DFT results

r²SCAN+rVV10 gives the Co-Pt compound CoPt8 (space group I4/mmm, no. 139) (-0.75% biaxial strain in the (001) plane) a mean atomic volume of 14.7 Å³ per atom.

r²SCAN predicts that LaBiAl2O6 (space group Imm2) (+3% uniaxial strain along [100]) has a mean atomic volume of 11.2 Å³ per atom.

GGA-PBEsol predicts that rhombohedral barium titanate (space group R3m, no. 160) (+1.5% uniaxial strain along [11-20]) has a mean atomic volume of 12.8 Å³ per atom. When unstrained BaTiO3 (R3m) is measured, the volume is 12.83 Å³/atom (diffraction).

SG4 gives KSeBiS (space group Cm, no. 8) a mean atomic volume of 31.1 Å³ per atom.

r²SCAN gives AgAuCuPSe4 (space group I-4, no. 82) a mean atomic volume of 23.1 Å³ per atom.

r²SCAN predicts that LaBiRuAlO6 (space group R3) (at 6 GPa) has a mean atomic volume of 11.3 Å³ per atom.

GGA-PBEsol predicts that MgP2 (space group Pna21) has a mean atomic volume of 22.9 Å³ per atom.

vdW-DF-C09 gives the Ca-La-Ag-Cu compound CaLaAgCu (space group F-43m, no. 216) a mean atomic volume of 23.2 Å³ per atom.

MS0 gives the tantalum molybdenum boride TaMoB2 (space group C2, no. 5) a mean atomic volume of 10.7 Å³ per atom.

r²SCAN+SOC predicts that ordered Mg0.25Cd0.25Zn0.5S (space group Cm, no. 8) (+1.6% biaxial strain in the (001) plane) has a mean atomic volume of 22.0 Å³ per atom.

GGA-PBEsol predicts that TaNbCu3In3 (space group P4mm) has a mean atomic volume of 16.8 Å³ per atom.

optB88-vdW gives the tantalum niobium ruthenium nitride TaNb2RuN4 (space group Pmm2, no. 25) a mean atomic volume of 10.9 Å³ per atom.